LiAlSe₂ (I4̄2d) was studied in HSEsol, where its computed band gap equals 3.80 eV. In experiments on LiAlSe2 (Pna21), the band gap is 3.6 eV (powder, optical band gap).